First-principles data

orthorhombic Cl3 Ge1 H1 [Pnma, #62], start: r²SCAN / G0W0@r2SCAN / minimum direct band gap Eg (G0W0 on r2SCAN) 8.25 eV / smallest vertical gap minus band gap by single-shot GW on r2SCAN orbitals 0.06 eV
orthorhombic indium monoiodide [Cmcm, #63], start: r²SCAN / G0W0@r2SCAN / minimum direct band gap Eg (G0W0 on r2SCAN) 2.02 eV / smallest vertical gap minus band gap by single-shot GW on r2SCAN orbitals 0.14 eV
hexagonal La1 P3 Zn3 [P63/mmc, #194] / G0W0@r2SCAN / minimum direct band gap Eg (G0W0 on r2SCAN) 1.59 eV / smallest vertical gap minus band gap by single-shot GW on r2SCAN orbitals 1.06 eV
tetragonal ordered Rb0.5Na1.5O [P4/nmm, #129], start: r²SCAN / G0W0@r2SCAN / minimum direct band gap Eg (G0W0 on r2SCAN) 4.29 eV / smallest vertical gap minus band gap by single-shot GW on r2SCAN orbitals 0.00 eV
cubic rubidium perchlorate, start: r²SCAN / G0W0@r2SCAN / minimum direct band gap Eg (G0W0 on r2SCAN) 9.26 eV / smallest vertical gap minus band gap by single-shot GW on r2SCAN orbitals 0.00 eV
NaLiBeF4 [P-3m1] / G0W0@r2SCAN / minimum direct band gap Eg (G0W0 on r2SCAN) 12.64 eV / smallest vertical gap minus band gap by single-shot GW on r2SCAN orbitals 0.06 eV
orthorhombic Rb2 Se3 [Cmc21, #36] / G0W0@r2SCAN / minimum direct band gap Eg (G0W0 on r2SCAN) 2.25 eV / smallest vertical gap minus band gap by single-shot GW on r2SCAN orbitals 0.07 eV
rhombohedral lanthanum aluminium oxide / G0W0@r2SCAN / minimum direct band gap Eg (G0W0 on r2SCAN) 6.14 eV / smallest vertical gap minus band gap by single-shot GW on r2SCAN orbitals 0.11 eV [lab value: band gap 5.6 eV (single crystal, optical measurement)]
monoclinic Cs2 Pd1 Se4 [C2/m, #12], start: r²SCAN / G0W0@r2SCAN / minimum direct band gap Eg (G0W0 on r2SCAN) 1.77 eV / smallest vertical gap minus band gap by single-shot GW on r2SCAN orbitals 0.12 eV
monoclinic ordered Cs1.25Rb0.75Pt [Pm, #6], start: r²SCAN / G0W0@r2SCAN / minimum direct band gap Eg (G0W0 on r2SCAN) 2.81 eV / smallest vertical gap minus band gap by single-shot GW on r2SCAN orbitals 0.04 eV
triclinic In1 Se6 Si2 Tl1 [P1, #1], start: r²SCAN / G0W0@r2SCAN / minimum direct band gap Eg (G0W0 on r2SCAN) 3.68 eV / smallest vertical gap minus band gap by single-shot GW on r2SCAN orbitals 0.08 eV
triclinic thallium antimony ditelluride [P-1, #2], start: r²SCAN / G0W0@r2SCAN / minimum direct band gap Eg (G0W0 on r2SCAN) 0.93 eV / smallest vertical gap minus band gap by single-shot GW on r2SCAN orbitals 0.10 eV
orthorhombic Ni3 Rb2 Se4 [Fmmm, #69] / G0W0@r2SCAN / minimum direct band gap Eg (G0W0 on r2SCAN) 1.43 eV / smallest vertical gap minus band gap by single-shot GW on r2SCAN orbitals 0.17 eV
CsPF6 [R-3] / G0W0@r2SCAN / minimum direct band gap Eg (G0W0 on r2SCAN) 13.32 eV / smallest vertical gap minus band gap by single-shot GW on r2SCAN orbitals 0.08 eV
monoclinic Ba1 Be1 O6 Si2 [P21, #4], start: r²SCAN / G0W0@r2SCAN / minimum direct band gap Eg (G0W0 on r2SCAN) 8.42 eV / smallest vertical gap minus band gap by single-shot GW on r2SCAN orbitals 0.00 eV
KP3O8 [P-3] / G0W0@r2SCAN / minimum direct band gap Eg (G0W0 on r2SCAN) 9.25 eV / smallest vertical gap minus band gap by single-shot GW on r2SCAN orbitals 0.14 eV